LaSc2AlN4 [Pmmm] by hybrid DFT (HSE06) → computed energy gap 0.5 eV
CsRbTlInO4 [P2/m] by DFT (LDA) → relative permittivity εr (electronic contribution, averaged over directions) 4.883, zero-frequency electronic refractive index (directional average) 2.210
Ti3GaAl2 [Cmmm] by hybrid DFT (HSE06) → computed energy gap 0.0 eV
AsGa₃N₃Sb [P3m1] by SCAN+rVV10 → volume 15 Å³ per atom
Cd₃Te₄Zn [Cm] by DFT-PBEsol → E_form -0.4 eV/atom
8H-silicon carbide, (0001) in-plane biaxial strain of -0.5% by DFT-PBEsol → volume 10 Å³ per atom [measured: unstrained SiC (8-layer polytype, P63mc): volume 10.34 Å³/atom (diffraction)]
Hg7Se6Te [R3m], at 0.5 GPa by Stillinger-Weber (force field) → volume 29 Å³ per atom
Ta2Nb3HfC6 [P3m1] by SCAN → average DOS within approximately ±0.4 eV of the Fermi level 0.309 states/eV per atom
CdSe₄Zn₃ [P4̄3m] by DFT-PBEsol → max. Γ phonon freq. (computed cell) 210.9 1/cm, mixing energy relative to ZnSe and CdSe in the F4̄3m structure 12.28 meV/atom
Sc2CuGa3 [P3m1] by PBEsol+SOC → computed energy gap 0.0 eV
B₂O₅PbSZr [P1] by TASK (remark: doubtful) → harmonic mean of the directional hole effective masses 1.379 m0
magnesium aluminate spinel [Fd3̄m], under uniaxial strain of +0.8% in the [110] direction by DFT (r2SCAN) → volume 9 Å³ per atom [measured: unstrained MgAl2O4 (Fd-3m): volume 9.45 Å³/atom (diffraction)]
Al₅CoTi [P4/mmm] by DFT (r2SCAN) → volume 15 Å³ per atom
CrMo₈W [P1̄] by DFT-PBEsol → average DOS within approximately ±0.4 eV of the Fermi level 0.697 states/eV per atom, Voigt–Reuss–Hill shear modulus 127.2 GPa, E_VRH 331.8 GPa, max. Γ phonon freq. (computed cell) 275.2 1/cm, mixing energy relative to Mo₄Cr and Mo₄W in the I4/m structure 5.922 meV/atom, ν (Hill average) 0.304
BaIn₂P₂ [R3̄m] by DFT (r2SCAN) (remark: without LO-TO splitting) → maximum zone-center phonon frequency (no LO-TO splitting) 267 1/cm
wurtzite-kesterite copper zinc silicon sulfide, (100) in-plane biaxial strain of +2.4% by DFT (r2SCAN) (remark: without LO-TO splitting) → maximum zone-center phonon frequency (no LO-TO splitting) 495 1/cm